Compound	Symmetry	Case	Theory	Remark	Result	measured
cubic SrF2(1 1 1) slab	Fm-3m, cubic	film thickness 13.3 Å	HSE06@PBE	-	ionization potential (IP) 9.53 eV	SrF2 (Fm-3m): ionisation energy 10.96 eV (printed as work function, counted from valence band top)
monoclinic Au2 Cu3(0 0 1) slab	C2/m, monoclinic	film thickness 16.7 Å	DFT-PBEsol	-	average nearest-neighbor distance 2.565 Å; z_max − z_min of the slab's atomic positions 14.92 Å; shortest interatomic distance d_min 2.492 Å	-
tetragonal PtS(1 0 1) slab	-	film thickness 18.3 Å	PBE0@PBE	-	calculated E_g^dir 2.107 eV	bulk PtS (tetragonal, B17, P42/mmc): optical gap 0.8 eV (polycrystal)
vacancy-ordered double perovskite Rb2TiCl6(1 1 1) slab	Fm-3m, cubic	film thickness 5.9 Å	DFT-PBEsol	-	calculated electronic band gap 2.23 eV	-
monoclinic Ge1 Pt4 Si1	C2/m, monoclinic	Zn incorporated on the Si sublattice, 1 in every 4 substituted	PET-OMat-S (machine-learned potential)	-	substitutional energy 0.89 eV	-
orthorhombic Mo1 Ta1 W1(1 0 0) slab	Fmm2, orthorhombic	film thickness 4.7 Å	DFT (LDA)	-	work function 4.31 eV	-
orthorhombic Ge1 Si3	Pmma, orthorhombic	Ga incorporated on the Si sublattice (site 3 of 3), 1 in every 24 substituted	TPSS	doubtful: it includes the strain energy of another functional's geometry	substitutional energy 0.65 eV	-
alpha-MoSi2	-	neutral C at an interstitial site, periodic cell with 27 atoms	DFT (LDA)	-	average DOS within approximately ±0.4 eV of the Fermi level 0.180 states/eV per atom	-
monoclinic Al4 F3 N3(1 0 0) slab	C2, monoclinic	film thickness 12.2 Å	DFT-PBEsol	-	ionization potential (IP) 4.82 eV	-
W2GeSi3	Amm2	(010) surface, 6.9 Å film	PET-OMat-S (machine-learned potential)	-	surface energy 1.89 J m⁻²	-
trigonal Al1 As1 In2 Sb2	P3m1, trigonal	neutral In-site vacancy (next to 1 As and 3 Sb), (0001) biaxial strain ε = +2% (indexed on the ordered crystal's axes), 24 atoms per cell, elemental reference states	PET-OMat-S (machine-learned potential)	-	E_form 2.32 eV	-
trigonal Mo3 S7 Te1 W1	P3m1, trigonal	vanadium incorporated on the Mo sublattice (site 3 of 3), 1 in every 9 substituted	PBE+D3(BJ)	-	substitutional energy 0.04 eV	-
monoclinic Ge1 Mo1 Si5 W2	Cm, monoclinic	-	PET-OMat-S (machine-learned potential)	without LO-TO splitting	ω_max(Γ) 413 cm^-1	-
Cu2As	P4/nmm	(100) surface, 5.6 Å film	DFT-PBEsol	-	calculated electronic band gap 0.00 eV	-
monoclinic Al5 In1 N6	P2/m, monoclinic	neutral Al-site vacancy (site 2 of 3), 24-atom simulation cell, with respect to the elemental phases	DFT (LDA)	doubtful: it includes the strain energy of another functional's geometry	E_form 7.40 eV	-
monoclinic Hf1 Se2 Te2 Zr1	P2/m, monoclinic	-	r²SCAN+D3(BJ)	-	calculated electronic band gap 0.00 eV	-
orthorhombic Ge1 O4 Si1	C2221, orthorhombic	Ga incorporated on the Ge sublattice, 1 in every 4 substituted	PBE+D3	-	calculated width of the largest electronic gap close to E_F 4.222 eV; calculated HOMO-LUMO gap 0.000 eV	-
In4 S1 Se1 Te2	-	2D sheet	DFT-PBE	-	EA 4.39 eV	-
cubic Co2 Fe1 Si1(1 1 0) slab	Fm-3m, cubic	film thickness 7.8 Å	DFT-PBEsol	-	average nearest-neighbor distance 2.363 Å; z_max − z_min of the slab's atomic positions 6.002 Å; shortest interatomic distance d_min 2.317 Å	-
triclinic Cl1 Re3 Se4	P-1, triclinic	2D sheet, 2-layer stack	HSE06@PBE	-	ionization potential (IP) 6.66 eV	-
orthorhombic V2O5	Pmmn, orthorhombic	-	DFT-PBEsol	-	calculated E_g^dir 1.955 eV	smallest direct gap 2.3 eV (powder, diffuse reflectance)
hexagonal As1 Fe1 Pt1	P-62m, hexagonal	-	WC	-	average DOS within approximately ±0.4 eV of the Fermi level 1.010 states/eV per atom; degree of spin polarisation around E_F -58.94 %; highest spin magnetic moment among all atomic sites 2.652 μ_B	-
tetragonal As2 Mg1 P4 Zn2	P-42m, tetragonal	neutral Zn-site vacancy, periodic cell with 36 atoms	DFT-r2SCAN	-	average DOS within approximately ±0.4 eV of the Fermi level 0.390 states/eV per atom	-
orthorhombic Mn1 O4 Ru1(0 1 0) slab	Cmmm, orthorhombic	film thickness 6.4 Å	MACE-MPA-0 (machine-learned potential)	-	surface energy 0.32 J m⁻²	-